Formula	Symmetry	Case	experiment	Functional	Remark	Result
HgPdO2	P21/c	-	-	r2SCAN+rVV10	-	ΔHf -0.5 eV/atom
InTaRu2	Fm-3m	-	-	r2SCANh	-	cell volume per atom 16 Å^3/atom
Ga3Pt2Ge	Pn-3m	(111) face	-	DFT-r2SCAN	-	workfunction 4.4 eV
Ba2HgTeO6	C2/m	-	-	DFT-r2SCAN	-	r2SCAN-calculated ε_inf 4.62
Zr15Sc4N20	R-3m	-	-	a learned potential, on a structure that the potential relaxed and DFT didn't	-	MLIP-relaxed volume (no DFT relaxation) 11.82 Å^3/atom; energy of formation ΔEf from a machine-learned interatomic potential at the geometry optimized with that potential rather than DFT -1.866 eV/atom; ML-potential decomposition energy (negative if stable, structure relaxed by the potential and not by DFT) 67 meV per atom
Bi4YCs5Te10	C2/m	-	-	r2SCAN+rVV10	-	net magnetic moment μ 0.0 μB per atom
Mg3N6Te2	R-3	-	-	HSE06 with spin-orbit coupling	-	offset of the lowest direct bandgap above the fundamental bandgap (HSE06 hybrid functional with spin–orbit interaction) 0.22 eV; spin–orbit lowering of the HSE06 gap Eg 0.00 eV
HfHgO3	Pnma	-	-	DFT-PBEsol	-	incompressibility 173 GPa
AcKSiO4	Pnma	-	-	DFT-HSE06	-	calculated minimum direct band gap 6.39 eV
IrY3Te2	P-3m1	-	-	DFT-r2SCAN	-	net magnetic moment μ 0.0 μB per atom
LaPd6Sn	P4/mmm	-	-	DFT-r2SCAN	-	shear modulus of elasticity 50 GPa; elastic modulus 135 GPa
Y2ZnSe4	P63mc	-	-	DFT-r2SCAN	-	incompressibility 59 GPa
Ga4Au2PtBa	P4/mmm	(001) face	-	DFT-PBEsol	-	workfunction 1.9 eV
La17ScZn18Si18	P-6m2	-	-	DFT-r2SCAN	-	net magnetic moment μ 0.1 μB per atom
Zn2AuPd8	C2/m	-	-	DFT-r2SCAN	-	cell volume per atom 15 Å^3/atom
Al2Mn4Bi2PbCaO16	P1	-	-	r2SCAN+U+rVV10	-	net magnetic moment μ 0.0 μB per atom
CuSi2N3	Cmc21	neutral vacant N site	-	DFT-r2SCAN	-	total magnetic moment difference (cell with one vacancy minus perfect cell) 1 μ_B
massicot (PbO)	-	-	band gap = 2.7 eV (at an unstated temperature), density = 9.63 g/cm³ (massicot); PbO (P4/nmm): smallest direct gap = 2.84 eV (300 K, optical absorption)	HSEsol	-	calculated minimum direct band gap 3.41 eV; bandgap calculated with spin–orbit coupling (SOC) 2.88 eV; density 9.47 g/cc
Al2CaSr2N4	C2/c	-	-	DFT-r2SCAN	-	incompressibility 110 GPa
Be4GeN4	P42/nmc	(104) face	-	DFT-r2SCAN	-	γ_surf 2.1 J/m2
Co2MnNb	Imm2	-	-	DFT-r2SCAN	-	mean E_vac for a set of vacancies 1.62 eV
As2S3	Ia-3	-	-	r2SCAN+rVV10, without spin-orbit coupling, over all directions	-	average electron effective mass 0.87 mₑ
Co3MoTi4	P4/mmm	-	-	DFT-r2SCAN	the magnetic order is undecided	largest local moment 1.46 μ_B; magnetisation μ0M 0.22 T; magnitude of the spin polarization at the Fermi level 28 %; energetic preference for ferromagnetism over the lowest-lying alternative ordering 3 meV per magnetic atom
Bi2Sr2O5	Pnma	-	-	DFT-r2SCAN	-	ΔHf -2.1 eV/atom
RbCsS	Pnma	-	-	rev-vdW-DF2	-	density 3.79 g/cc; ΔE vs. competing phases -19 meV per atom
Ti4GaC2Bi2	P63/mmc	-	-	DFT-r2SCAN	-	density 7.52 g/cc; ΔE vs. competing phases 22 meV per atom; cohesive energy (E_coh) 5.25 eV/atom; DOS at EF 0.44 per eV per atom
TaSr2Na3O6	Fddd	-	-	DFT-HSE06	-	calculated band-gap energy 5.4 eV
Ni6NbZr	Pmm2	-	-	DFT-r2SCAN	-	incompressibility 208 GPa
Ba2AsF	R-3m	-	-	HSE06+D3	-	calculated minimum direct band gap 1.73 eV; bandgap calculated with spin–orbit coupling (SOC) 1.55 eV; density 5.40 g/cc; ΔE vs. competing phases 140 meV per atom
IrPd3Te4	P-3m1	(10-10) face	-	DFT-r2SCAN	-	workfunction 4.9 eV
CdPbCa3S5	Cm	-	-	DFT-r2SCAN	-	shear modulus of elasticity 35 GPa; elastic modulus 89 GPa
InYS2	C2	-	-	DFT-HSE06	-	calculated band-gap energy 0.9 eV